Simulation summary

| Formula | Space group | Case | Theory | Remark | Result | measured |
|---|---|---|---|---|---|---|
| Zr2Ta2SiGe | Cmcm | - | HSE12s | - | theoretical bandgap 0.00 eV | - |
| Cd2SnSiP4 | I-4 | -1.2% biaxial strain in the (110) plane | r2SCAN | without LO-TO splitting | maximum zone-center phonon frequency (no LO-TO splitting) 469 1/cm | - |
| rhombohedral Cs₃Sc₂AlSb₃H₃ | R3 | - | HISS+SOC | - | theoretical Eg (direct) 2.410 eV | - |
| tetragonal NbVC | P4/nmm | - | PET-MAD-S 1.6 (machine-learned potential) | - | ΔHf -0.58 eV/atom | - |
| orthorhombic Sr₄BiMoH₄ | Cmmm | - | optB88-vdW | doubtful: it includes the strain energy of another functional's geometry | ΔHf -0.25 eV/atom | - |
| rhombohedral TaW₂N₃ | R32 | - | r2SCAN | - | N(E) within ~0.4 eV of EF 0.448 states/eV per atom; Hill-averaged shear modulus GH 197.3 GPa; Hill Young's modulus EH 505.5 GPa; highest zone-center phonon frequency of the computed cell 557.1 1/cm; mixing enthalpy with respect to P6̄m2 WN and P6̄m2 TaN -4.830 meV/atom; isotropic Poisson ratio (VRH) 0.281 | - |
| cubic MgScPdIn | F4̄3m | - | PBEsol | - | N(E) within ~0.2 eV of EF 0.518 states/eV per atom; mean Fermi velocity ⟨vF⟩ 5.870 10⁵ m/s; Hill-averaged shear modulus GH 28.63 GPa; Hill Young's modulus EH 77.44 GPa; elastic constant C11 101.6 GPa; elastic constant C12 80.19 GPa | - |
| CdTe | - | +1% biaxial strain parallel to (111) | PBEsol | - | mean atomic volume 34.6 Å³/atom | unstrained CdTe (F-43m): volume 34.01 Å³/atom (diffraction) |
| trigonal SrMgAg₂In₂ | P3̄m1 | applied [11̄00]–[0001] shear of +4.5% | r2SCAN | - | average nearest-neighbor distance 2.911 angstrom; shortest center-to-vertex distance in the Ag coordination polyhedron 2.759 angstrom; d_max from Ag to its first coordination shell 3.086 angstrom | - |
| Sc3AuGa3Si2 | P-62m | - | PET-OMat-S (machine-learned potential) | - | ΔHf -0.61 eV/atom | - |
| hexagonal Ta₂V₃N₅ | P6̄m2 | - | PET-OMat-S (machine-learned potential) | - | mean atomic volume 9.6 Å³/atom | - |
| MgCd4Te5 | Imm2 | - | PBE0 | - | theoretical bandgap 2.35 eV | - |
| trigonal Zr₃Ge₂Sn | P3m1 | - | optB88-vdW | - | N(E) within ~0.4 eV of EF 0.720 states/eV per atom | - |
| rutile SnO2 | P42/mnm | +2.4% biaxial strain in the (110) plane | PET-OMat-S (machine-learned potential) | - | mean atomic volume 13.1 Å³/atom | unstrained SnO2 (P42/mnm): volume 11.91 Å³/atom (diffraction) |
| orthorhombic PtNiGeSi | Pmm2 | under 2.5 GPa | r2SCAN | without LO-TO splitting | maximum zone-center phonon frequency (no LO-TO splitting) 404 1/cm | - |
| rhombohedral LiNbSeO₆ | R3 | - | PBEsol | - | mean atomic volume 10.4 Å³/atom | - |
| MgBeGeSiAs4 | I-4 | - | WC | doubtful: it includes the strain energy of another functional's geometry | ΔHf -0.18 eV/atom | - |
| tetragonal TiCu₃ | P4/mmm | - | N12-SX | - | theoretical bandgap 0.00 eV | - |
| tetragonal InGeGaTe₃ | I4mm | - | PET-OMat-S (machine-learned potential) | - | wavenumber of the lowest-lying optical phonon at the Brillouin zone centre (negative if imaginary) -61.14 1/cm | - |
| tetragonal ordered Mg₀.₈Zn₀.₂O | I4/m | - | rigid-ion Morse (force field) | - | elastic constant C44 108.5 GPa; isotropic Poisson ratio (VRH) 0.251; longitudinal acoustic velocity (polycrystalline average) 8.519 km s⁻¹; vt (polycrystal) 4.915 km s⁻¹; Debye temperature from elastic constants 769.0 K | - |
| cubic AuAgIn | F4̄3m | - | r2SCAN | - | mean atomic volume 22.2 Å³/atom | - |
| tetragonal CuPN₂ | I4̄2d | -2.4% biaxial strain parallel to (110) | HSE06 | - | theoretical Eg (direct) 3.612 eV | - |
| monoclinic AuGaSe₂O₈ | C2/m | - | r2SCAN | doubtful: two programs disagree under PBEsol | average electron effective mass 0.57 m_e | - |
| tetragonal ordered In₀.₂Ga₀.₈P₀.₄As₀.₆ | I4̄m2 | - | MACE-MPA-0 (machine-learned potential) | without LO-TO splitting | maximum zone-center phonon frequency (no LO-TO splitting) 343 1/cm | - |
| triclinic Ag₂AlBTe₃Se | P1 | - | PBEsol | - | hole effective mass (harmonic mean over directions) 0.217 m_e; Hill-averaged shear modulus GH 20.68 GPa; Hill Young's modulus EH 55.49 GPa; highest zone-center phonon frequency of the computed cell 523.4 1/cm; mixing enthalpy with respect to I4̄ Ag₂AlBSe₄ and I4̄ Ag₂AlBTe₄ 8.490 meV/atom; isotropic Poisson ratio (VRH) 0.342 | - |
| tetragonal LiAgB₂Se₄ | I4̄ | in the LiAgB₂S₄ lattice | HSE06 | without LO-TO splitting | maximum zone-center phonon frequency (no LO-TO splitting) 727 1/cm | - |
| tetragonal SrAuZnSi₂ | I4̄m2 | - | SevenNet-l3i5 (machine-learned potential) | - | mean atomic volume 19.6 Å³/atom | - |
| Y6PO12 | R-3 | - | HSE06 | - | ΔHf -3.23 eV/atom | - |
| A15 V3Ir | Pm-3n | -3% uniaxial strain along [001] | r²SCAN+SOC | - | mean atomic volume 13.2 Å³/atom | unstrained V3Ir (Pm-3n): volume 13.70 Å³/atom (diffraction) |
| orthorhombic SrMg₂Ti₂O₇ | Imm2 | under 12 GPa | PBEsol | without LO-TO splitting | maximum zone-center phonon frequency (no LO-TO splitting) 845 1/cm | - |
| Ba2CaSbBr2Cl | P4/mmm | - | rev-vdW-DF2 | - | wavenumber of the lowest-lying optical phonon at the Brillouin zone centre (negative if imaginary) -55.22 1/cm | - |
| cubic Cu₃Ga | Pm3̄m | - | optB88-vdW | - | N(E) within ~0.2 eV of EF 0.300 states/eV per atom; mean Fermi velocity ⟨vF⟩ 10.70 10⁵ m/s | - |